Simulation summary

Task: estimate the r2SCAN meta-GGA result for Cd2MgO4Zn (space group Imma).
Answer: lattice thermal conductivity in its best direction at 300 K by the Boltzmann equation in r2SCAN 5.26 W/(m K)

Q: What does r2SCAN meta-GGA give for a (100)-oriented surface of magnesiochromite (Cr2MgO4) (remark: may be polar)?
A: The surface energy is 2.0 J/m2.

Task: estimate the the bands' velocities (r²SCAN, with PBEsol's spin-orbit correction) result for Lu3Ge2Si2 (space group Immm) (spin-orbit: if heavy).
Answer: plasma energy in r2SCAN 3.28 eV

Q: What does G0W0@r²SCAN, with spin-orbit coupling where it matters, at 300 K give for MgPbS8Sc4 (space group F-43m) (start: r²SCAN, carriers: holes)?
A: The density-of-states mass of the holes by G0W0 is 1.93 mₑ.

Task: estimate the r2SCAN meta-GGA result for AgOTeY (space group P4/nmm).
Answer: density 6.92 g/cm³, energy above competing phases 36 meV/atom and cohesive energy 5.06 eV/atom

Task: estimate the r2SCAN meta-GGA result for the (102) surface of BiZr2O2 (space group I4/mmm).
Answer: surface energy 1.1 J/m2

Q: What does r²SCAN+rVV10 give for a (101)-oriented surface of La3N5Ru (space group P4/ncc)?
A: The surface energy is 1.2 J/m2.

Q: What does an optimally tuned hybrid (PBE-based, with a spin-orbit correction) give for AlBaGa3N6Th (space group P1)?
A: The calculated excess of the least direct gap over the band gap, by the optimally tuned hybrid is 0.08 eV.

Q: What does r2SCAN meta-GGA give for a (110)-oriented surface of O2Ru (space group P42/mnm)?
A: The surface energy is 1.2 J/m2.

Task: estimate the DD-r²SCANH with spin-orbit coupling result for As4S3 (space group R3).
Answer: excess of the least direct gap over the band gap by DD-r2SCANH 0.29 eV

Task: estimate the r²SCAN+rVV10 result for Sr3SnI2 (space group C2/m).
Answer: formation energy -1.3 eV/atom

Task: estimate the r2SCAN meta-GGA result for ReMnB2 (space group Amm2).
Answer: largest atomic moment 2.72 μB, magnetisation 0.00 T, size of the spin polarisation at Fermi level 0.00 % and lead of parallel spins over the best other order -15 meV per magnetic atom

Q: What does DD-r²SCANH with spin-orbit coupling give for Li2N4ThW (space group Pc)?
A: The calculated band gap is 3.8 eV.

Q: What does r²SCANh give for Rb3NaLuTaO6 (space group C2)?
A: The magnetic moment is 0.0 μB/atom.

Task: estimate the Boltzmann equation in r²SCAN+U result for Al2O6W (space group P42/mnm) (temperature: 300).
Answer: mean lattice thermal conductivity in r2SCAN+U at 300 K 15.3 W/(m K), lattice thermal conductivity in its worst direction at 300 K by the Boltzmann equation in r2SCAN+U 14.38 W/(m K), ratio of the best direction's lattice thermal conductivity to the worst's at 300 K by the Boltzmann equation in r2SCAN+U 1.10, mean width of the phonons, as a share of their frequency, at 300 K by the Boltzmann equation in r2SCAN+U 1.30 % and share of the lattice thermal conductivity that is tunnelling between modes at 300 K by the Boltzmann equation in r2SCAN+U 4.00 %

Q: What does r²SCAN+rVV10 give for Cs2PdRb6 (space group P-3m1)?
A: The density is 2.04 g/cm³, the cohesive energy is 1.15 eV/atom and the states at Fermi level is 0.56 per eV per atom.

Q: What does G0W0@r²SCAN give for spinel Mg2O4Si?
A: The calculated least direct gap by G0W0 with spin-orbit coupling is 8.66 eV and the calculated excess of the least direct gap over the band gap by G0W0 with spin-orbit coupling is 0.02 eV.

Q: What does r²SCAN+rVV10 give for TiNbS4 (space group P63/mmc)?
A: The density is 3.85 g/cm³, the energy above competing phases is 2 meV/atom, the cohesive energy is 5.37 eV/atom and the states at Fermi level is 0.10 per eV per atom.

Experiment gives O7Si2Y2 (C2/m) a thermal conductivity of 6.3 W/(m K) (polycrystal, 295 K, steady-state thermoreflectance).
Task: estimate the HSE06 hybrid DFT result for beta-O7Si2Y2 (temperature: 300).
Answer: lattice thermal conductivity in its best direction at 300 K by the Boltzmann equation in HSE06 11.71 W/(m K), mean lattice thermal conductivity with one isotope of each element at 300 K by the Boltzmann equation in HSE06 9.52 W/(m K), share of the heat-carrying phonons' scattering that is by four-phonon collisions at 300 K by the Boltzmann equation in HSE06 13.2 %, free path beyond which half of the heat is carried at 300 K by the Boltzmann equation in HSE06 47.9 nm, lattice thermal conductivity along a at 300 K by the Boltzmann equation in HSE06 11.70 W/(m K) and lattice thermal conductivity along b at 300 K by the Boltzmann equation in HSE06 7.24 W/(m K)

Task: estimate the r2SCAN meta-GGA result for B4BeCTi3 (space group P-6m2).
Answer: density 4.49 g/cm³, energy above competing phases 10 meV/atom, cohesive energy 6.54 eV/atom and states at Fermi level 0.13 per eV per atom

Task: estimate the r²SCAN+rVV10 result for BiSb3Zn2 (space group P212121).
Answer: formation energy 0.0 eV/atom

Q: What does r²SCAN, for the best-conducting or the mean polarisation give for Cu2SCl (space group I-42d)?
A: The energy of the lowest plasmon for the best-conducting or the mean polarisation is 1.93 eV.

Task: estimate the r2SCAN meta-GGA result for LaSi2 (space group P42/mmc).
Answer: bulk modulus 82 GPa

Task: estimate the the RPA on the rivals' mixture (on r²SCAN's orbitals) result for Ge3O8Si (space group Cmmm).
Answer: energy above the rivals' mixture by the RPA 43 meV per atom

Task: estimate the r2SCAN meta-GGA result for Bi3LuO6 (space group R3).
Answer: volume 16 Å³/atom

Task: estimate the r²SCAN+rVV10 result for Y4CoGa3W4O24 (space group P1).
Answer: density 7.18 g/cm³, energy above competing phases -4 meV/atom and cohesive energy 6.47 eV/atom

Q: What does r²SCAN+rVV10 give for a (001)-oriented surface of Ge2K2Se3 (space group C2/m) (remark: may be polar)?
A: The surface energy is 0.5 J/m2.

Q: What does r2SCAN meta-GGA give for Na3Li3As2 (space group Cmce)?
A: The volume is 20 Å³/atom.

Task: estimate the r2SCAN meta-GGA result for a (0001)-oriented surface of AlHf6N4 (space group P63/mmc).
Answer: surface energy 2.3 J/m2

Q: What does r2SCAN meta-GGA give for AgAlMg2S4 (space group I-42m)?
A: The magnetic moment is 0.0 μB/atom.

Q: What does r2SCAN meta-GGA give for NO2Ti2 (space group C2/c)?
A: The calculated band gap is 0.0 eV.

Task: estimate the r²SCAN's bands fitted to HSE06's (with spin-orbit coupling) result for GaInO6SnZn (space group R3) (temperature: 300, bands: hse06, carriers: electrons, doping: 19).
Answer: band gap of the bands used, in HSE06 with spin-orbit coupling 3.29 eV